FeVMoO7 (P-1): calculated and measured properties

Highest zone-center phonon (calculated without LO-TO splitting). Calculations give 1003 cm⁻¹ with r2SCAN+U and 998 cm⁻¹ with r2SCAN+U+rVV10. Experiment gives 979 cm⁻¹ (powder, FT-Raman spectroscopy).

Volume. Calculations give 14.29 Å³/atom with r²SCAN, 14.07 Å³/atom with r2SCAN+U+rVV10, 14.38 Å³/atom with r2SCAN+U, 14.21 Å³/atom with r2SCANh, 14.38 Å³/atom with HSE06, 14.81 Å³/atom with PBE and 14.97 Å³/atom with PBE+U. In the lab it is 14.30 Å³/atom (153 K, diffraction).

Néel temperature. Calculations give 3 K with r2SCAN+U. Experiment gives 10.8 K.